Crystal & Space group & System & Theory & Result & measured \\
\hline
Fe2PdS4 & P21/c & - & r2SCAN+rVV10 & atomic volume 20.5 Å³ per atom & - \\
triclinic Mn$_7$Fe$_{16}$O$_{32}$ & #2 & - & r2SCAN+U, by a search for non-collinear orders & M$_{tot}$ (noncollinear) 53.00 μB per formula unit & - \\
hexagonal Y$_2$Mg$_3$P$_4$ & #187 & - & r2SCAN+rVV10 & calculated direct gap E$_g$^dir 1.00 eV & - \\
tetragonal Fe$_4$Rh$_3$Ir$_9$ & #123 & - & r2SCAN & atomic volume 13.7 Å³ per atom & - \\
trigonal Li$_2$Fe$_2$Os$_2$O$_9$ & #165 & - & r2SCAN & maximum local magnetic moment 3.72 μ_B; μ$_{0M}$ 0.92 T & - \\
KZnSb & P63/mmc & - & r2SCAN+rVV10 & atomic volume 30.4 Å³ per atom & volume = 31.24 Å³/atom (diffraction) \\
triclinic MgPtMoO$_6$ & #2 & - & r2SCAN & calculated band gap 0.31 eV & - \\
monoclinic Y$_4$O$_5$ & #5 & - & r2SCAN+rVV10 & total magnetic moment per atom 0.00 Bohr magnetons per atom & - \\
Y2Ti3Mo5O24 & P1 & - & r2SCAN+rVV10 & ΔE$_f$ -2.69 eV per atom & - \\
cubic LiNbRu$_2$(111) surface & #225 & - & r2SCAN & E$_{surf}$ 2.22 J m-2 & - \\
monoclinic BiNbReO$_6$ & #4 & - & HSE06 & calculated band gap 2.01 eV & - \\
cubic LaNiB & #198 & - & r2SCAN & total magnetic moment per atom 0.00 Bohr magnetons per atom & - \\
monoclinic K$_2$TeSe$_3$ & #14 & - & r2SCAN+rVV10 & total magnetic moment per atom 0.00 Bohr magnetons per atom & - \\
monoclinic La$_2$FeRhO$_6$ & #14 & start: r²SCAN & spin-polarised G₀W₀@r2SCAN & energy of the lowest unoccupied d state above the CBM (G0W0 from r2SCAN) 0.00 eV & - \\
trigonal PtWSe$_4$ & #149 & - & r2SCAN+rVV10 & ΔE$_f$ -0.52 eV per atom & - \\
Ag5SbPON & P1 & - & r2SCAN+rVV10 & atomic volume 17.5 Å³ per atom & - \\